Calculated properties

When tetragonal Fe2B in I4/mcm is calculated with vdW-DF-cx, the E<sub>form</sub> is -0.4 eV per atom. In experiments on Fe2B (I4/mcm), the formation enthalpy is -71.2 kJ/mol (tetragonal).
When chalcopyrite CuAlSe2 in I-42d is calculated with vdW-DF2, the E<sub>form</sub> is -0.7 eV per atom.
When Pd<sub>2</sub>HfGa in Fm-3m is calculated with PET-OMat (a learned potential that was trained on PBE), at its own relaxed structure and not DFT's, the E<sub>form</sub> is -0.7 eV per atom.
When CsLu7Se11 in Cmce is calculated with vdW-DF3-opt2, the E<sub>form</sub> is -1.8 eV per atom.
We ran LDA on tungsten tetrachloride (WCl<sub>4</sub>) in C2/m and found that its E<sub>form</sub> is -1.1 eV per atom. When it is measured, the formation enthalpy is -443 kJ/mol (298 K).
We ran HSEsol on cotunnite-type strontium hydride in Pnma and found that its E<sub>form</sub> is -0.7 eV per atom. When it is measured, the formation enthalpy is -177 kJ/mol, or -0.611 eV/atom (α, PbCl2 type, 298 K).
We ran vdW-DF2 on Fe<sub>2</sub>Ge<sub>3</sub> in P-4c2 and found that its E<sub>form</sub> is 0.1 eV per atom.
We ran vdW-DF3-opt2 on SrGe2 in P-3m1 and found that its E<sub>form</sub> is -0.6 eV per atom.
We ran r²SCAN on LuNi in Pnma and found that its E<sub>form</sub> is -0.5 eV per atom. As measured, LuNi (Pnma) has a formation enthalpy of -95 kJ/mol (give or take 0.023, by high-temperature direct synthesis calorimetry).
We ran LDA on cubic perovskite barium iridate and found that its E<sub>form</sub> is -1.9 eV per atom.
We ran optB86b-vdW on Rb<sub>3</sub>Ta<sub>2</sub>AsS<sub>11</sub> in Cc and found that its E<sub>form</sub> is -0.9 eV per atom.
We ran rev-vdW-DF2 on C15 LuIr<sub>2</sub> and found that its E<sub>form</sub> is -0.8 eV per atom.